formula & space group & case & expt. & method & result \\
\hline
hexagonal ReB2 & P63/mmc & on the r2SCAN structure & bulk modulus = 360 GPa (hexagonal ReB2, synchrotron powder XRD in diamond anvil cell) & RPA & bulk modulus 353 GPa \\
FeAl2O4 spinel & - & - & - & PBE0 & theoretical band gap 4.19 eV \\
phenacite-type Li2MoO4 & - & - & volume = 13.49 Å³/atom (150 K, diffraction) & BLYP & volume 14.3 Å³/atom \\
monoclinic GeP & - & on the r2SCAN+rVV10 structure & band gap = 0.9 eV & QSGW & theoretical least direct gap 1.55 eV \\